First-principles data

Formula & Symmetry & Case & Method & Remark & Average volume per atom [Å³ per atom] & lab value \\
\hline
NaLa2FeO6 & R-3 & (11-20) biaxial strain, ε = +1% & SevenNet-0 (machine-learned potential) & - & 13.0 & - \\
Cs2PbO3 & Cmc21 & - & PET-MAD-S 1.6 (machine-learned potential) & doubtful & 22.6 & - \\
InGaP2 & Cm & under 0.5 GPa pressure & GFN1-xTB (tight binding) & - & 23.9 & - \\
CoGe2 & Cmce & - & PET-MAD-S 1.6 (machine-learned potential) & - & 14.0 & - \\
Sc2AlP3 & P-6m2 & under 2.5 GPa pressure & DFT-r2SCAN & - & 17.9 & - \\
TeMoO6 & P4/mbm & - & DFT-r2SCAN & - & 12.8 & - \\
Ti3Ta2Al11 & P4mm & - & DFT-PBE & - & 16.0 & - \\
omega-phase Ti & - & - & MEAM (force field) & - & 17.5 & Ti (P63/mmc): volume = 17.66 Å³/atom (diffraction) \\
CuAu-ordered InGaSb2 & P-4m2 & - & PET-MAD-S 1.6 (machine-learned potential) & - & 31.9 & - \\
CsRbSCl6 & P4/nmm & - & DFT-PBEsol & - & 27.8 & - \\
WP & P-6m2 & - & DFT-PBEsol & - & 14.3 & WP (Pnma): volume = 14.39 Å³/atom (diffraction) \\
La6AlPb & P4/mmm & - & PET-OMat-S (machine-learned potential) & - & 31.9 & - \\
LiO3Cl & P21/m & - & MACE-MPA-0 (machine-learned potential) & - & 13.4 & - \\
InGaAlAs3 & P3m1 & - & PBEsol+D3 & - & 24.2 & - \\
TaTiSi2 & R-3m & (0001) biaxial strain, ε = -1% & PET-OMat-S (machine-learned potential) & - & 16.7 & - \\
Mg5ZnO6 & P-6m2 & - & CHGNet 0.3.0 (machine-learned potential) & - & 11.5 & - \\
LaScAl2O6 & I-42m & - & DFT-PBE & - & 10.5 & - \\
LaMnCoGe2 & I-4m2 & - & PET-OMat-S (machine-learned potential) & not the ground state & 18.0 & - \\
Si5Ge7P16 & P1 & - & DFT-r2SCAN & - & 21.2 & - \\
CdS & P-6m2 & - & PBE+D3(BJ) & - & 20.6 & CdS (F-43m): volume = 24.81 Å³/atom (diffraction) \\
ScInN2 & Pmn21 & +0.8% axial strain in the [001] direction & r²SCAN+D3(BJ) & - & 14.9 & - \\
K3InCl6 & Fm-3m & under 4.5 GPa pressure & PET-MAD-S 1.6 (machine-learned potential) & - & 27.4 & K3InCl6 (P21/c) at ambient pressure: volume = 27.65 Å³/atom (295 K, diffraction) \\
Sn2GeTe3 & P-3m1 & - & DFT-PBEsol & - & 29.1 & - \\
LiBSiS4 & I-4 & - & DFT-PBEsol & - & 18.0 & - \\